Calculated properties

| Formula | Space group | System | Functional | Remark | Result | experimental value |
|---|---|---|---|---|---|---|
| HfPtGa6 | R-3m | - | DFT (r2SCAN) | - | EFG V_zz (Pt) 0.50 ×10²¹ V/m²; η_Q(Pt) 0.00 | - |
| monoclinic BaSi2O5 | - | p-type transport | r²SCAN+SOC | The holes are so heavy that they may hop rather than move in bands, which the calculation assumes | thermoelectric power (TEP) at 300 K with doping of 1e+21 per cubic centimetre 115 μV K⁻¹ | - |
| LaIrPdSn2 | #129 | - | DFT (r2SCAN) | - | EFG V_zz (Ir) -5.18 ×10²¹ V/m²; η_Q(Ir) 0.00 | - |
| K3LuIr2O9 | #194 | - | DFT (r2SCAN) | - | modulus of the iridium nuclear quadrupole coupling e²Qq/h 86.3 MHz; highest NQR transition frequency for Ir 43.2 MHz | - |
| Cs2AgInCl6 double perovskite | - | - | MS2 | - | theoretical band-gap energy 1.41 eV | - |
| NaGaH3BP2O10 | C2/c | holes | HSE06+SOC | The holes are so heavy that they may hop rather than move in bands, which the calculation assumes | highest power factor normalised by the relaxation time at 300 K 10 ×10¹⁰ W/(m K² s); highest power factor normalised by the relaxation time at 600 K 13 ×10¹⁰ W/(m K² s); highest power factor normalised by the relaxation time at 900 K 13 ×10¹⁰ W/(m K² s) | - |
| BaSr2Sb2 | #164 | - | r²SCAN+SOC | The undoped crystal's own electrons and holes change the coefficient by 10 μV/K or more up to 10¹⁸ per cm³ at 900 K, and the second set's often at heavier doping and lower temperature too. Those values hang on the gap, and on giving electrons and holes the same relaxation time. r2SCAN usually makes a gap too narrow. HSE06 gives these bands a gap of 1.58 eV | intrinsic electrical conductivity in the a direction divided by the relaxation time at 600 K 1.2e-05 ×10¹⁸ per Ω m s; conductivity-to-relaxation-time ratio (undoped, c direction, 600 K) 1.9e-05 ×10¹⁸ per Ω m s | - |
| Rb2PuBr4Cl2 | #12 | - | r²SCAN+rVV10 | - | energy above the ground-state hull 4 meV per atom | - |
| FeAlB | #51 | - | DFT (r2SCAN) | - | stiffness coefficient c12 108 GPa; stiffness coefficient c22 244 GPa | - |
| Cr2FeIr | Pmmm | - | r²SCAN+SOC | - | m_L(Ir) with spins along the a direction 0.027 Bohr magnetons; iron orbital moment m_orb for S ∥ c 0.101 Bohr magnetons; iridium orbital moment m_orb for S ∥ c 0.000 Bohr magnetons | - |
| SrTeSe3 | #62 | selenium vacancy (VSe), 4c (0.47, 0.25, 0.12) | DD-RSH-CAM | further charges may be stable | transition level (+2/0) above E_v 0.13 eV; transition level (+2/0) below E_c 0.15 eV | - |
| LaAuO2 | P63/mmc | 197Au Mössbauer spectrum | DFT (r2SCAN) | - | quadrupole splitting ΔE_Q of Au -4.68 mm/s; EFG V_zz (Au) -44.2 ×10²¹ V/m²; η_Q(Au) 0.00 | - |
| tetragonal Ca3Mn2O7 | - | - | DFT (r2SCAN) | - | antiferromagnetic-to-paramagnetic transition temperature 110 K; magnetic ordering temperature in the mean-field approximation 246 K; θ_CW -365 K; magnon bandwidth 41 meV; fastest spin-wave speed 15 km s⁻¹ | Ca3Mn2O7 (Cmc21): Néel temperature = 112 K (from the magnetic susceptibility, on a polycrystal) |
| Cu2GeS3 | #44 | - | DFT (r2SCAN) | - | u_rms(S) along a at 298 K 0.094 Å; root mean square displacement (RMSD) of S along the crystallographic b axis at 298 K 0.088 Å; root mean square atomic displacement (S, ∥ c, 298 K) 0.090 Å | - |
| CaCuRhO4 | C2/c | - | r²SCAN+U | - | electronic DOS g(E_F) 0.05 per eV per atom; γ_bare 0.91 mJ/(mol K²) | - |
| AlVTe2O8 | #14 | using the r2SCAN-rVV10 relaxed structure | G0W0 and the Bethe-Salpeter equation, for the lowest exciton, which may be dark or indirect | - | theoretical optical (excitonic) gap 3.57 eV | band gap = 2.9 eV (UV-vis diffuse reflectance) |
| Rb2KHg3F12 | #2 | - | DFT (r2SCAN) | - | effective mass of holes in a direction inclined at 3° to [1−1−1] 7.2 m0; effective mass of holes in a direction inclined at 10° to [110] 19 m0 | - |
| La2Pt3AuGe4 | #115 | Au-197 Moessbauer spectrometry | DFT (r2SCAN) | - | quadrupole splitting ΔE_Q of Au -0.62 mm/s; EFG V_zz (Au) -5.84 ×10²¹ V/m²; η_Q(Au) 0.00 | - |
| KCuVCl5 | C2/c | - | r²SCAN+SOC | - | orbital moment per Cu atom for M ∥ [1 0 0.61] 0.024 Bohr magnetons; orbital moment per V atom for M ∥ [1 0 0.61] -0.035 Bohr magnetons | - |
| LaRuIrGe2 | #119 | - | DFT (r2SCAN) | - | modulus of the ruthenium nuclear quadrupole coupling e²Qq/h 6.81 MHz; highest NQR transition frequency for Ru 2.04 MHz; EFG V_zz (Ir) 6.78 ×10²¹ V/m²; η_Q(Ir) 0.00; modulus of the iridium nuclear quadrupole coupling e²Qq/h 134 MHz; highest NQR transition frequency for Ir 66.9 MHz | - |
| IrSnP | P21/c | 193Ir Mössbauer spectrum | DFT (r2SCAN) | - | quadrupole splitting ΔE_Q of Ir -0.55 mm/s; EFG V_zz (Ir) -3.32 ×10²¹ V/m²; η_Q(Ir) 0.69 | - |
| K2ZrSi3O9 | P63/m | V on Zr's site, in the growth that favours it most | r²SCAN with HSE06 band edges | - | midgap formation energy 0.28 eV | - |
| CeIr3B2 | #191 | - | DFT (r2SCAN) | - | modulus of the boron nuclear quadrupole coupling e²Qq/h 0.078 MHz; highest NQR transition frequency for B 0.039 MHz | - |
| Sr2Zn | #12 | - | DFT (r2SCAN) | - | ω_p 2.69 eV; rms Fermi velocity ⟨v_F²⟩^(1/2) 3.48 ×10⁵ m/s; ρ_0λ product 27.4 ×10⁻¹⁶ Ω m²; minimum plasma frequency 2.29 eV; max. plasma freq. 2.87 eV; ρ_0λ along the best axis 23.7 ×10⁻¹⁶ Ω m² | - |